Calculated properties

According to rVV10, trigonal HfTaSe4 (P-3m1, trigonal) (remark: without LO-TO splitting) has a highest optical phonon frequency at Γ of 237 cm-1.

According to vdW-DF2, Ni8AuInSn2 (P3m1) (at 16 GPa) has an average volume per atom of 13.7 Å³/atom.

According to r2SCAN meta-GGA, CsLiAgF6 (P-31c) (remark: doubtful: the average over energy may be far from the value at the Fermi level itself, and can even change the other way) has a density of states within about 0.4 eV of the Fermi energy of 0.603 states/eV per atom.

According to HSE06+D3, rhombohedral AlSCl (R3m, rhombohedral) has a strong-absorption edge at α = 10 × 10⁴ cm⁻¹ of 6.104 eV, an optical reflectance for 589 nm light of 10.04 %, a real refractive index (589 nm) of 1.928, a k at 589 nm of 0.000, a real refractive index (193 nm) of 2.715 and a k at 193 nm of 0.281.

According to DFT-LDA, trigonal Ti2FeF9 (P-3m1, trigonal) has an E_form of -3.44 eV/atom.

According to DFT (PBEsol), orthorhombic Ba3Ge2Si2 (Immm, orthorhombic) has a density of states within about 0.2 eV of the Fermi energy of 0.596 states/eV per atom.

According to r²SCAN+rVV10, Au2Cu3NiBi2 (Amm2) has a calculated band gap of 0.00 eV.

According to DFT-LDA, triclinic Rb2GeBr3Cl2I (P1, triclinic) (remark: doubtful: it includes the strain energy of another functional's geometry) has a total energy with respect to the Cm configuration with 60% unlike-atom pairs of -8.170 meV/atom.

According to r²SCAN+D3(BJ), F (I4/m) (at 4 GPa) has an a of 8.331 Å, a cell parameter along the c axis of 2.706 Å, a density of 2.688 g/cm3, an average nearest-neighbor distance of 1.416 Å, a shortest F nearest-neighbour distance of 1.416 Å and a distance from F to its farthest first-shell neighbor of 1.416 Å. Experimentally, F2 (solid) at ambient pressure has a density of 1.9 g/cm³.

At the r²SCAN+D3(BJ) level, zinc blende HgO shows an energy difference ΔE with respect to the Pnma phase of 166.9 meV/atom.

According to r²SCAN+D3(BJ), monoclinic NbOBrI2 (C2/m, monoclinic) (+1% isotropic strain within the (010) plane) has an average electron effective mass of 2.12 m_e.

According to DFT-LDA, orthorhombic MoAg (Pmma, orthorhombic) has an average volume per atom of 15.4 Å³/atom.

At the SevenNet-l3i5 (machine-learned potential) level, cubic TiIn7 (Fm-3m, cubic) shows an average volume per atom of 24.3 Å³/atom.

At the SCAN+rVV10 level, tetragonal Au4Zn2Al (I4/mmm, tetragonal) (remark: doubtful: it includes the strain energy of another functional's geometry) shows an E_form of -0.31 eV/atom.

At the r2SCAN meta-GGA level, Au2AgSn4 (R-3m) shows a density of states within about 0.2 eV of the Fermi energy of 0.385 states/eV per atom, an arithmetic mean of the Voigt and Reuss shear moduli of 15.02 GPa, a Hill Young's modulus EH of 42.25 GPa, an elastic stiffness coefficient c11 of 94.32 GPa, an elastic stiffness coefficient c12 of 73.17 GPa and an elastic stiffness coefficient c13 of 58.09 GPa.

At the optB88-vdW level, NiMn2TiO6 (R3) shows a calculated band gap of 0.00 eV.

According to GW (G₀W₀@r²SCAN), monoclinic C2H6Zn (P2_1/c, monoclinic) (at p = 2 GPa) has a calculated minimum direct energy gap of 6.680 eV.

At the WC level, trigonal CsCdBiBr6 (P312, trigonal) (remark: doubtful: it relaxed to a cell whose proportions differ from the given one's by over 8%; without LO-TO splitting) shows a highest optical phonon frequency at Γ of 173 cm-1.

At the MACE-MPA-0 (machine-learned potential) level, trigonal Hf2MoSiC4 (P3m1, trigonal) shows an average volume per atom of 13.8 Å³/atom.

According to mTASK, hexagonal MnB2 (P6/mmm, hexagonal) has a net magnetic moment μ of 0.00 μ_B/atom. When it is measured, the saturation moment per atom is 0.0833 μB (AlB2 type, bulk magnetic measurements).

According to DFT (PBEsol), orthorhombic CaZrO3 (Pnma) (+1.6% uniaxial strain along [010]) has an average volume per atom of 12.9 Å³/atom. Experiment gives unstrained CaZrO3 (Pnma) a volume of 12.87 Å³/atom (diffraction).

According to r2SCAN meta-GGA, TiNiSi-type MnCoGe (strained +3.38% in shear between [100] and [001]) has a net magnetic moment μ of 1.32 μ_B/atom. Experiment gives unstrained MnCoGe (Pnma) a saturation moment per atom of 1.29 μB (polycrystal, 2 K, magnetometry to 7 T).

According to DFT (PBEsol), trigonal ordered Hf0.5Zr0.5SiC2 (P3m1, trigonal) (+3% isotropic strain within the (0001) plane) has an average volume per atom of 13.6 Å³/atom.

At the DFT-LDA level, orthorhombic K2PdH3Cl (Amm2, orthorhombic) shows an average electron effective mass of 0.44 m_e.

At the DFT (PBEsol) level, RbK4CuAs2 (R-3m) (on the lattice of RbK4CuSb2) (remark: doubtful: the gap is so narrow that the bands may be inverted) shows a harmonic mean of the directional hole effective masses of 0.996 m_e.

At the HSE06 hybrid DFT level, InSeO3F (P-1) shows a calculated band gap of 4.74 eV.

According to r²SCAN+rVV10, triclinic C10H14N4NiO10 (P-1, triclinic) (remark: doubtful) has a harmonic mean of the directional hole effective masses of 4.765 m_e.

According to PET-OMat-S (machine-learned potential), trigonal Hf3MnCo2 (P-3m1, trigonal) has an average volume per atom of 15.6 Å³/atom.

At the DFT-LDA level, BaAg2GeSe2Te2 (Fmm2) shows a density of states within about 0.2 eV of the Fermi energy of 0.018 states/eV per atom.

At the DFT (PBEsol) level, monoclinic Ti4CoNiAl5 (Pm, monoclinic) (-2% isotropic strain within the (010) plane) shows a density of states within about 0.4 eV of the Fermi energy of 0.597 states/eV per atom and an average in-plane stress (σxx + σyy)/2 (tensile > 0) of -5.165 GPa.

According to r2SCAN meta-GGA, tetragonal CaLaZn (I4mm, tetragonal) ([100] axis strained uniaxially by -1.6%) has a density of states within about 0.2 eV of the Fermi energy of 0.831 states/eV per atom, an average Fermi velocity of 2.923 10⁵ m/s, an E_strain of 1.231 meV/atom and a tension-positive uniaxial stress of -0.782 GPa.

At the MACE-MPA-0 (machine-learned potential) level, V2Fe3Co (P63/mmc) (remark: without LO-TO splitting) shows a highest optical phonon frequency at Γ of 337 cm-1.